| formula | space group | system | theory | result | observed |
|---|---|---|---|---|---|
| In2ScGaN4 | Cm | +2% biaxial strain in the (100) plane, other dimensions held | HSE06 | computed lowest direct band-gap energy E_dir 2.284 eV; energy relative to the unstrained structure 13.83 meV/atom; avg. in-plane stress (+ = tension) 9.210 GPa | - |
| zinc-blende boron arsenide | - | at 6 GPa | r2SCAN+D4 | computed lowest direct band-gap energy E_dir 3.497 eV | BAs (zinc blende, F-43m) at ambient pressure: smallest direct gap 4.12 eV (300 K, spectroscopic ellipsometry) |